At the HSE level, GeHfO₈Ti₂ in Pmm2, No. 25 ((001) in-plane biaxial strain of -2%) shows a theoretical E_g^dir of 4.397 eV.
According to LDA, CaO₄Zn₃ in I-42m, No. 121 (uniaxial strain ∥ [100]: -0.5%) has a theoretical E_g^dir of 1.752 eV.
According to PBE0@PBE, GaO₄P in Pnma, No. 62 has a theoretical E_g^dir of 6.637 eV. When GaO4P (P3121) is measured, the band gap is 7.1 eV.
At the HSE level, Si2P2O in Cmc21 (+1% biaxial strain in the (001) plane) shows a theoretical E_g^dir of 2.620 eV.
At the PBE0 level, cubic Lu₂O₃ shows a theoretical E_g^dir of 6.128 eV. Experimentally, Lu2O3 (Ia-3) has a band gap of 5.79 eV (optical spectra).
At the PW91 level, a 2D slab of S₂Sn (under an in-plane biaxial strain of +1.5%) shows a theoretical E_g^dir of 1.706 eV.
According to PBE0, O₃SrTi in R3m, No. 160 has a theoretical E_g^dir of 4.506 eV. When O3SrTi (cubic perovskite, Pm-3m) is measured, the smallest direct gap is 3.77 eV (single crystal, 300 K, spectroscopic ellipsometry).
According to WC, YTaO4 in P-4m2 has a theoretical E_g^dir of 2.788 eV. Measurements on YTaO4 (C2/c) find a band gap of 5.0 eV (transmittance).
At the HSE03 level, AlAsIn₂P₂ in P3m1, No. 156 shows a theoretical E_g^dir of 1.247 eV.
At the AM05 level, PbSnTe₂ in R-3m, No. 166 shows a theoretical E_g^dir of 0.384 eV.
According to HSE06@PBE, MgP₂Si in Pna2₁, No. 33 has a theoretical E_g^dir of 2.623 eV. Experiment gives MgP2Si (chalcopyrite, I-42d) a band gap of 2.34 eV (UV-vis-NIR transmittance).
According to SCAN, Al₂K₂SSe₃ in P3m1, No. 156 (in the Tl₂Al₂SSe₃ lattice) has a theoretical E_g^dir of 0.285 eV.
At the HSE level, Sr3HfSn2O9 in P4/mmm shows a theoretical E_g^dir of 4.029 eV.
At the LAK level, Ga4PAs3 in Cm shows a theoretical E_g^dir of 1.302 eV. In experiments on Ga4PAs3 (alloy, F-43m), the band gap is 1.72 eV (film, photoluminescence).
According to GW (G0W0 from LDA), Al₂GaSb₃ in P3m1, No. 156 has a theoretical E_g^dir of 0.986 eV.
At the GW (G0W0 from PBEsol) level, Ba₂O₆SnTi in Pmm2, No. 25 (uniaxial strain ∥ [001]: +1.5%) shows a theoretical E_g^dir of 3.675 eV.